First-principles data

According to HSE06, hexagonal CuCaP (P63/mmc) has a calculated electronic band gap of 0.41 eV. Measurements on CuCaP (hexagonal, planar Cu-P sheets, P63/mmc) find a band gap of 0.9 eV (film, optical transmission and reflection).
At the r2SCAN level, orthorhombic Al2SeO6 (Pnnm) shows an incompressibility of 178 GPa.
At the r2SCAN+rVV10 level, rhombohedral Be4CuN3 (R-3m) shows an incompressibility of 204 GPa.
At the r2SCAN level, tetragonal LaB2C2 (P4/mbm) shows an optical transmission window width above the lowest-energy plasmon of 0.00 eV, an energy width of the hyperbolic regime of 0.00 eV, a metric chroma (C*) of 7, a CIE L* of 56, an a* (redness/greenness) of 7 and a CIE 1976 colour parameter b* of 0.0.
According to HSE06, orthorhombic Be3Se2S (Cmc21) (temperature: 300) has a HSE06 lattice thermal conductivity κ_lat in the c direction at 300 K from the phonon Boltzmann equation of 50.61 W m⁻¹ K⁻¹.
At the r2SCAN level, trigonal Co3Fe2W2Ti3NaAs6 (P3m1) shows a density ρ of 7.84 g/cm^3, a ΔE vs. competing phases of 63 meV atom⁻¹ and an atomisation energy per atom of 4.72 eV atom⁻¹.
According to r2SCAN+rVV10, MgBe7Te8 (F-43m) has a heat of formation of -0.48 eV atom⁻¹.
According to r2SCAN, orthorhombic CoSbSe (Pca21) has a mean atomic volume of 18.1 Å^3/atom.
According to r2SCAN+rVV10, orthorhombic Mg2NaKH2F4 (Immm) has a density ρ of 2.65 g/cm^3, a ΔE vs. competing phases of 32 meV atom⁻¹ and an atomisation energy per atom of 3.87 eV atom⁻¹.
At the PBEsol level, tetragonal Pd2Rh2Ba5Ge4H5F (I-4m2) shows a mean atomic volume of 20.1 Å^3/atom.
According to r2SCAN, trigonal ScMg2KS4 (P-3m1) has a total magnetic moment per atom of 0.00 μ_B/atom.
According to perturbation theory (r2SCAN), cubic NbAg3Se4 (P-43m) (temperature: 900, bands: hse06, carriers: electrons, doping: 19) has a high-frequency dielectric constant used as input to AMSET of 5.5.
According to r2SCAN, Li4CuZnSi2 (P-6m2) has a heat of formation of -0.28 eV atom⁻¹.
According to r2SCAN+U, monoclinic V2Ti2BeMgO8 (P21) has a modulus of rigidity of 77 GPa and an E-modulus of 200 GPa.
According to r2SCAN+rVV10, VS (Cmcm) has a total magnetic moment per atom of 0.00 μ_B/atom.
According to r2SCAN+rVV10, tetragonal In2GeTe (I-42d) has a density ρ of 5.54 g/cm^3, a ΔE vs. competing phases of 6 meV atom⁻¹ and an atomisation energy per atom of 3.18 eV atom⁻¹.
At the r2SCAN level, tetragonal AlZnCsAs2 (I-4m2) (temperature: 300) shows a maximum directional lattice thermal conductivity at 300 K from the Boltzmann transport equation with r2SCAN of 3.90 W m⁻¹ K⁻¹, an average LTC at 300 K excluding isotope scattering, from r2SCAN Boltzmann transport calculations of 3.06 W m⁻¹ K⁻¹, a 4ph share of heat-carrying phonon scattering at T = 300 K in r2SCAN of 14 %, a phonon mean free path at 50% cumulative lattice thermal conductivity at 300 K (BTE, r2SCAN) of 12.8 nm, a lattice thermal conductivity along the a axis at 300 K from the Boltzmann transport equation with r2SCAN of 3.90 W m⁻¹ K⁻¹ and a component of the lattice thermal conductivity tensor along b at 300 K (DFT-r2SCAN, BTE) of 3.90 W m⁻¹ K⁻¹.
According to r2SCAN, triclinic Ba4LiGe2ON5(0 1 -2) (P-1) has a surface energy of 0.54 J m⁻².
According to r2SCAN with independent particles and HSE06's gap, at 633 nm, In4SeS3 (Cc) (gap: HSE06, wavelength: 633, thickness: 500) has an index of refraction at λ = 633 nm (if hν is below the direct bandgap) of 3.19 and a birefringence at 633 nm (if below the direct band gap) of 0.633.
At the HSE06 level, monoclinic Hf6Cs2O13 (C2/m) (temperature: 300) shows a HSE06 lattice thermal conductivity κ_lat in the c direction at 300 K from the phonon Boltzmann equation of 4.03 W m⁻¹ K⁻¹.
At the Boltzmann equation in r2SCAN+rVV10 level, zinc-blende GeC (F-43m) (temperature: 300) shows a r²SCAN+rVV10 κl,avg at T = 300 K of 291.0 W m⁻¹ K⁻¹, a smallest eigenvalue of the κL tensor at 300 K (r2SCAN-BTE) of 290.98 W m⁻¹ K⁻¹, a ratio of maximum to minimum directional lattice thermal conductivity at 300 K from the Boltzmann transport equation with the r2SCAN functional of 1.00, a mean phonon Γ/ω at 300 K (r2SCAN BTE) of 0.05 % and a ratio of coherence conductivity κc to total lattice thermal conductivity κL at 300 K (BTE with the r2SCAN functional) of 0.65 %.
At the r2SCAN level, BeGa4S7 (Imm2) shows a total magnetic moment per atom of 0.00 μ_B/atom.
At the evGW0 from r2SCAN level, trigonal Al3Y6LiSe14 (P3) shows a smallest direct gap from eigenvalue self-consistent GW0 of 3.52 eV.
At the r2SCAN level, KSr2BiTi4O12 (P4mm) shows a heat of formation of -3.06 eV atom⁻¹.